Simulation summary

compound  space group  case  method  remark  result  measured
HgPbZn3S3Te2  Cm  fixed CdHgZn3S3Te2 cell  PBEsol  without LO-TO splitting  highest phonon wavenumber at q = 0 (without LO–TO splitting) 343 cm-1  -
CaNbNO2  P4mm  -  LDA  -  CBM effective mass 0.58 m₀  -
orthorhombic CuGeO3  Pmma  uniaxial [010] strain of -1%  CHGNet 0.3.0+D3(BJ) (machine-learned potential)  not the ground state; without LO-TO splitting  highest phonon wavenumber at q = 0 (without LO–TO splitting) 700 cm-1  unstrained CuGeO3 (orthorhombic, Pmma): highest zone-centre phonon 880 cm⁻¹ (powder, 300 K, FT-Raman spectroscopy)
Ru4Al3Ge  P4/mmm  -  PBEsol  -  bulk modulus B 225 GPa  -
GeSi5C6  P3m1  -  GW (G0W0 from r²SCAN)  -  calculated smallest direct gap 4.233 eV  -
TaNbGe  Fmmm  -  r2SCAN  -  electron-phonon mass enhancement parameter λ 0.697; electron MFP at room temperature 2.842 nm  -
CdIn2GeSb4  I-42m  -  SG4  -  bulk modulus B 45 GPa  -
MoNi2Al  P63/mmc  -  r2SCAN  doubtful  electrical resistivity at 300 K 166.8 micro-ohm cm  -
MoPd3  Pmm2  -  HISS  -  D(E) averaged from about 0.2 eV below to about 0.2 eV above EF 0.856 states/eV per atom; average Fermi velocity 3.698 10⁵ m/s  -
Li  Im-3m  -  r2SCAN  -  electron-phonon mass enhancement parameter λ 0.444; electron MFP at room temperature 12.69 nm  Li (phase not stated): electron–phonon coupling constant 0.45 (point-contact (transport-like) lambda, free-electron model, point-contact spectroscopy)
KBrCl2  P63/mmc  -  PET-MAD-S 1.6 (machine-learned potential)  -  bulk modulus B 11 GPa  -
GeCdZn5Se7  R3m  -  TASK  -  calculated smallest direct gap 1.718 eV  -